Simulation summary

K$_3$MgCdBiO$_6$ (No. 5); PBEsol; elastic-constant Debye temperature T$_D$: 394.2 K
Mo$_2$WSi$_6$ (No. 21); PBEsol; lowest ω$_{opt}$(Γ) (< 0 if imaginary): 169.8 cm⁻¹
VRu$_2$Zn (No. 123), uniaxial strain ε = -1% along [110]; HSE06; D(E) averaged from about 0.2 eV below to about 0.2 eV above E$_F$: 0.466 states/eV per atom; average v$_F$: 4.745 10⁵ m/s; strain energy E$_s$: 1.306 meV atom⁻¹; σ (uniaxial, tension positive): -3.215 GPa
CaZnPb$_2$As$_4$ (No. 82); HISS; calculated E$_{gap}$: 0.38 eV
Ti3Te (Pm-3n); LDA; D(E) averaged from about 0.2 eV below to about 0.2 eV above E$_F$: 1.546 states/eV per atom
Nb$_5$Ru (No. 123), uniaxial strain ε = -0.8% along [100]; PBEsol (remark: without LO-TO splitting); highest optical phonon frequency at Γ: 252 cm⁻¹
ordered Sc$_{0.25}$In$_{0.75}$N (No. 215); SevenNet-0 (machine-learned potential); volume per atom: 15.8 Å3/atom
rock-salt cadmium sulfide (No. 225), ε$_{biax}$ = +1% in the (111) plane; PBEsol (remark: doubtful: the gap is so narrow that the bands may be crossed or inverted); calculated direct band gap: 1.616 eV; vs measured: unstrained CdS (P63mc): band gap = 2.5 eV
CdHgZnSe$_3$ (No. 9); TASK; hole effective mass m$_h$* harmonically averaged over directions: 0.275 m_0
Rb2I2BrCl3 (R3m); PET-MAD-S 1.6 (machine-learned potential); volume per atom: 34.9 Å3/atom
VMoNbS$_6$ (No. 8), ε$_{biax}$ = -2% in the (001) plane; r²SCAN+D3(BJ); D(E) averaged from about 0.2 eV below to about 0.2 eV above E$_F$: 0.225 states/eV per atom; strain energy E$_s$: 12.02 meV atom⁻¹; direction-averaged in-plane stress σ$_{ip}$ (positive for tension): -5.609 GPa
CaAgGaTe3 (Cm); LDA (remark: doubtful: the gap is so narrow that the bands may be inverted); electron band mass: 0.11 m_0
ordered Cs$_{1.5}$Rb$_{0.5}$Se (No. 115); LDA; volume per atom: 44.0 Å3/atom
WGeSi (P4/mmm); r2SCAN; c-axis resistivity–mean free path product: 40.92 10⁻¹⁶ Ω m²
GaAl$_2$As$_2$Sb (No. 44), ε$_{biax}$ = +3.6% in the (010) plane; r2SCAN; lowest ω$_{opt}$(Γ) (< 0 if imaginary): 79.16 cm⁻¹; κ$_l$,avg (300 K): 26.93 W/m-K; mean phonon thermal conductivity κ$_{ph}$ at 300 K, excluding phonon-isotope scattering: 27.42 W/m-K
TaNbW$_2$C$_2$ (No. 156); PBEsol; C$_{33}$: 525.8 GPa; C$_{44}$: 151.0 GPa; directionally averaged bare plasma frequency: 5.635 eV; in-plane Drude plasma frequency: 5.431 eV; c-axis unscreened plasma energy: 6.021 eV; direction-averaged resistivity scaling figure of merit (ρ$_{0λ}$): 11.01 10⁻¹⁶ Ω m²
InNbO4 (Pnc2), -1.2% biaxial strain in the (001) plane; HSE06+BSE; binding energy of the lowest Q = 0 exciton: 0.622 eV; spectral position of the lowest-energy bright exciton: 4.539 eV; refractive index at 589 nm including excitonic effects: 2.316
B19′ TiPd; PBEsol; theoretical density: 8.484 g cm⁻³; mean nearest-neighbour distance: 2.673 Å; a-axis length: 2.760 Å; length of lattice vector b: 4.518 Å; c lattice constant: 4.851 Å; lattice angle β of the conventional cell: 93.05 degrees
BeMgCd2Se4 (P-42m); r²SCAN+D3(BJ); volume per atom: 24.5 Å3/atom
La$_3$InO (No. 123); HSE06; calculated E$_{gap}$: 0.00 eV; vs measured: La3InO (perovskite, Pm-3m): band gap = 0 eV (a metal, no gap)
BeCdGe$_2$As$_4$ (No. 82), uniaxial strain ε = -2% along [001]; HSE06; calculated direct band gap: 1.199 eV; strain energy E$_s$: 2.221 meV atom⁻¹; σ (uniaxial, tension positive): -1.554 GPa
LaMnAs (P4/nmm); HSE06+D3(BJ) (remark: doubtful); volume per atom: 21.6 Å3/atom
Ga$_2$Se$_2$Te (No. 109), ε$_{biax}$ = -4.5% in the (110) plane; PBEsol; volume per atom: 26.7 Å3/atom; vs measured: unstrained Ga2Se2Te (I41md): volume = 28.26 Å³/atom (diffraction)
CaMgTe$_2$ (No. 166); MACE-MPA-0 (machine-learned potential); volume per atom: 29.5 Å3/atom
Mg$_6$TiO$_8$ (No. 225); HSE06; calculated direct band gap: 5.591 eV
Ruddlesden–Popper Cs$_3$Cd$_2$Cl$_7$; r²SCAN+D3(BJ); lowest ω$_{opt}$(Γ) (< 0 if imaginary): 28.36 cm⁻¹; mean electronic dielectric constant ε$_∞$: 2.931; orientationally averaged refractive index in the long-wavelength limit: 1.712; birefringence (n$_e$ − n$_o$): -0.018
diiron silicide (Fe$_2$Si) (No. 164); LDA (VWN); D(E) averaged from about 0.2 eV below to about 0.2 eV above E$_F$: 0.649 states/eV per atom; spin polarization ratio near the Fermi energy: 40.62 %; largest local spin magnetic moment μ$_{spin}$: 2.438 μB
CoAsTe (No. 31); PBEsol (remark: without LO-TO splitting); highest optical phonon frequency at Γ: 284 cm⁻¹
Ti3In (P4/mmm); PBEsol; volume per atom: 17.6 Å3/atom
TaCoNi (No. 74); EAM (force field); volume per atom: 12.8 Å3/atom
AgCuAl (No. 164); HSE06; volume per atom: 14.8 Å3/atom
Zn4Se2STe (Pm); r2SCAN; theoretical density: 5.153 g cm⁻³; mean nearest-neighbour distance: 2.418 Å; a-axis length: 6.620 Å; length of lattice vector b: 4.037 Å; c lattice constant: 6.983 Å; lattice angle β of the conventional cell: 90.00 degrees